{"compound": "half-Heusler TiCoSb", "space_group": "F-43m", "method": "vdW-DF3-opt2", "cell parameter a [Å]": 5.852, "experimental value": "a = 5.883 Å (C1b half-Heusler, X-ray powder diffraction)"}
{"compound": "D-type Er2S3", "method": "PBEsol", "ΔH_f [eV/atom]": -2.13}
{"compound": "Cs", "space_group": "Im-3m", "method": "revPBE", "remark": "from a calculation that gave no moduli", "single-crystal elastic constant C11 [GPa]": 1.8, "single-crystal elastic constant C12 [GPa]": 1.6, "single-crystal elastic constant C13 [GPa]": 1.6, "single-crystal elastic constant C33 [GPa]": 1.8, "single-crystal elastic constant C44 [GPa]": 1.2, "single-crystal elastic constant C66 [GPa]": 1.2, "experimental value": "C11 = 2.47 GPa (bcc), C12 = 2.06 GPa (cubic, single crystal, 78 K), C44 = 1.48 GPa (bcc, single crystal, 78 K)"}
{"compound": "BiVO2(SeO3)2", "space_group": "P21/c", "method": "PBEsol", "mean atomic volume [Å3/atom]": 13.7, "experimental value": "volume = 13.71 Å³/atom (293 K, diffraction)"}